How well do first-principles methods describe LuH3 (P-3c1)?

Lattice constant c: calculated: r2SCAN 6.385 Å; PBEsol 6.301 Å | measured: 6.424 Å (trigonal, 300 K, powder XRD); 6.443 Å (hexagonal, H/M 2.9-3.0, X-ray diffraction); 6.441 Å (hexagonal (hcp-LuH3), powder, X-ray diffraction refinement)